Computed values

crystal	space group	system	method	remark	result	measured
trigonal CsSrSbBr₆(11-20) surface	No. 149	3.8-Å-thick slab	r2SCAN meta-GGA	-	mean nearest-neighbour distance 2.828 Å; slab thickness between the outermost nuclei 3.678 Å; shortest interatomic distance 2.631 Å	-
trigonal Sr₃TaAl₂O₉	No. 164	Zn_Al, substitution level 1/6	HSE06 hybrid DFT	-	substitution energy E_sub 7.33 eV	-
triclinic Ge₇S₃SeTe₃	No. 1	Sn_Ge (site 3 of 7), substitution level 1/14	DFT (PBEsol)	-	lattice parameter a 3.966 Å; length of lattice vector b 4.247 Å; length of lattice vector c 19.76 Å; doped-site bond distance d_avg, averaged over the 6 nearest neighbours 2.955 Å; ΔV/V (per-atom volumes) 2.004 %	-
tetragonal LaScPd₂(110) surface	No. 123	7.2-Å-thick slab	DFT (PBEsol)	-	electronic DOS in a window of about ±0.2 eV centered on the Fermi energy 0.738 states/eV per atom	-
orthorhombic Ba₂SeTe(010) surface	No. 59	10.2-Å-thick slab	HSE06 hybrid DFT	-	mean nearest-neighbour distance 3.350 Å; slab thickness between the outermost nuclei 7.032 Å; shortest interatomic distance 3.281 Å	-
monoclinic Tl₂ZrS₃	No. 11	Sb_Zr, substitution level 1/4	r²SCAN+rVV10	-	theoretical largest spacing between adjacent energy levels near the Fermi level 0.824 eV; theoretical highest occupied to lowest unoccupied eigenvalue gap 0.000 eV	-
cubic Hf₂Ru₆C(111) surface	No. 225	9.1-Å-thick slab	HSE06 hybrid DFT	-	work function Φ 4.60 eV	-
orthorhombic CsRbHgSn	No. 38	Cs_Rb (q = 0), 32-site supercell	HSE06 hybrid DFT	-	theoretical largest spacing between adjacent energy levels near the Fermi level 0.694 eV; theoretical highest occupied to lowest unoccupied eigenvalue gap 0.694 eV	-
delafossite PdCoO2	R-3m	-	r2SCAN meta-GGA	-	lattice parameter a 2.830 Å; length of lattice vector c 17.77 Å; calculated density 7.977 g/cc; mean nearest-neighbour distance 1.922 Å; average distance between Co and its 6 nearest neighbours 1.897 Å	a = 2.83, c = 17.73 Å (3R delafossite, 300 K)
Hf₂TaSSe₅	-	free-standing 2D crystal	HSE06 hybrid DFT	-	electronic DOS in a window of about ±0.4 eV centered on the Fermi energy 0.278 states/eV per atom	-
Ge9C	R3m	(11-20) surface, 7.8 Å film	HSE06 hybrid DFT	doubtful: it includes the strain energy of another functional's geometry	surface energy γ 0.91 J m-2	-
2H-NbSe₂	-	Ge_Se, substitution level 1/16	rVV10	doubtful: the cells may differ in a second way, such as a distortion that only some of them made, so their differences needn't come from the stated change	electronic DOS in a window of about ±0.4 eV centered on the Fermi energy 0.672 states/eV per atom	-
In2GeSTe2	P3m1	(11-20) surface, 4.1 Å film	DFT (PBEsol)	-	theoretical VBM–CBM gap 0.69 eV	-
trigonal Sc₂Zr₃N₄	No. 164	-	HISS	-	theoretical VBM–CBM gap 0.00 eV	-
trigonal LiTl₂GaF₆(11-20) surface	No. 164	5.9-Å-thick slab	DFT-LDA	doubtful: it includes the strain energy of another functional's geometry	surface energy γ 0.19 J m-2	-
tetragonal Ag₂CuSnSe₄	No. 121	Cu_Ag (q = 0), 32-site supercell	r2SCAN meta-GGA	-	mean outward displacement of first-shell atoms from the defect site -0.188 Å; maximum host-atom displacement 0.190 Å	-
orthorhombic CaPtAl(010) surface	No. 57	7.5-Å-thick slab	BEEF-vdW	doubtful	electronic DOS in a window of about ±0.2 eV centered on the Fermi energy 0.461 states/eV per atom	-
tetragonal Al₂BAs₃	I-4m2	zinc substituting for boron, 1 in 5	PET-OMat-S (machine-learned potential)	-	substitution energy E_sub -1.81 eV	-
tetragonal Ti₂MoGa₂(101) surface	No. 127	12.1-Å-thick slab	r2SCAN meta-GGA	-	surface energy γ 2.18 J m-2	-
Ba3In3Ga2	P63/mmc	neutral Ba vacancy (14-fold site), 32-atom cell, from the pure elements	vdW-DF	doubtful: it includes the strain energy of another functional's geometry	ΔEf 1.74 eV	-
monoclinic Rh₆CrReAs₈	No. 8	-	r2SCAN meta-GGA	-	magnetic moment 0.12 μB per atom	-
In4Te2SeS	R3m	Sn substituting for In (site 1 of 4), 1 in 16	r²SCAN+D3(BJ)-ATM+SOC	-	substitution energy E_sub 1.26 eV	-
Sn3PtS8	P-3m1	-	rVV10	-	average volume per atom 22.4 Å³/atom	-
cubic Li₄YLu₃Pt₄Ge₄	No. 215	-	PET-OMAD-S (machine-learned potential)	-	polycrystalline transverse sound velocity 1.647 km/s; Debye temperature from elastic constants 217.4 K	-
HfSSe	Cm	sheet, 1 layer	HSE06+D3	-	electron affinity 4.85 eV	-
monoclinic Ge₂Sb₄STe₇	No. 6	-	DFT (PBEsol)	-	theoretical VBM–CBM gap 0.24 eV	-
tetragonal Zr₅AlPb₂	No. 140	-	EAM (force field)	doubtful: it relaxed to a cell whose proportions differ from the given one's by over 8%; without LO-TO splitting	ω_max(Γ) 304 cm^-1	-
tetragonal ScZrRuIn(110) surface	No. 99	4.5-Å-thick slab	DFT (PBEsol)	-	work function Φ 3.95 eV	-
orthorhombic Ag₂SiSeTe₂	No. 36	-	DFT (PBEsol)	-	Debye temperature from elastic constants 177.6 K	-
cubic Cu₃Si(311) surface	No. 221	9.7-Å-thick slab	PET-OMAD-S (machine-learned potential)	-	surface energy γ 1.58 J m-2	-
hexagonal KICl₂(11-20) surface	No. 194	12.5-Å-thick slab	DFT (PBEsol)	-	theoretical direct gap Eg,dir 2.036 eV	-
tetragonal Zn₇Al(100) surface	No. 139	5.8-Å-thick slab	PET-MAD-S 1.6 (machine-learned potential)	-	surface energy γ 1.08 J m-2	-